Calculated properties

## NbSi₃C₄ (P4̄m2)
MACE-MPA-0 (machine-learned potential) results
B0: 179 GPa

## Ba2ZrNbO6 (P4/mmm)
SevenNet-0 (machine-learned potential) results
B0: 149 GPa

## InGaPBi (Pmm2)
GGA-PBEsol results
B0: 51 GPa

## Zr3VC4 (Pm-3m)
GGA-PBEsol results
B0: 244 GPa

## Cs₆ZnSnTe₆ (Cm)
PET-OMat-S+D3(BJ) (machine-learned potential) results
B0: 12 GPa

## cubic CsPbCl₃ (Pm3̄m)
r2SCAN+D3(BJ) results
B0: 26 GPa
experiment: bulk modulus = 20.5 GPa (cubic perovskite, single crystal, 323 K, adiabatic, Hill average from single-crystal elastic constants, ultrasonic pulse)

## CoRuAl (F-43m)
SevenNet-l3i5 (machine-learned potential) results
B0: 175 GPa

## Co₃Cu (P6̄m2)
PET-OMat-S (machine-learned potential) results
B0: 172 GPa

## BaZnSbF (P4/nmm), on the lattice of BaZnAsF
GGA-PBE results
B0: 69 GPa

## NbMo (Cmmm)
r²SCAN results
B0: 224 GPa

## Y₄PO₄Cl (C2/m)
SevenNet-l3i5 (machine-learned potential) results
B0: 79 GPa

## ordered ZrGa₁.₅Al₁.₅ (I4̄m2)
PET-OMAD-S (machine-learned potential) results
B0: 97 GPa

## VTaC₂ (P4/mmm)
SevenNet-l3i5 (machine-learned potential) results
B0: 318 GPa

## YPdC₂ (Amm2)
PET-OMat-S (machine-learned potential) results
B0: 131 GPa

## face-centered cubic Ni
r²SCAN results
B0: 220 GPa
experiment: bulk modulus = 190 GPa (adiabatic)

## BaCaHf2O6 (Fm-3m)
SevenNet-0 (machine-learned potential) results
B0: 166 GPa

## diamond cubic Si (Fd-3m)
PET-OMAD-S (machine-learned potential) results
B0: 88 GPa
experiment: bulk modulus = 98.8 GPa (diamond)

## CSi₃ (P3m1)
PET-MAD-S 1.6 (machine-learned potential) results
B0: 114 GPa

## Gd₂SSe₂ (P6̄m2)
MACE-MPA-0 (machine-learned potential) results
B0: 61 GPa

## NiAu₇ (Fm3̄m)
r²SCAN results
B0: 160 GPa

## Au (Fm3̄m)
SevenNet-l3i5 (machine-learned potential) results
B0: 139 GPa
experiment: bulk modulus = 173 GPa

## hexagonal WO₃ (P6/mmm)
PET-OMat-S (machine-learned potential) results
B0: 169 GPa
experiment: WO3 (P21/c): bulk modulus = 27 GPa

## CdCuO₂ (P4̄m2)
LDA results
B0: 152 GPa

## Pt (Fm3̄m)
LAK results
B0: 208 GPa
experiment: bulk modulus = 278.3 GPa (298 K, isothermal)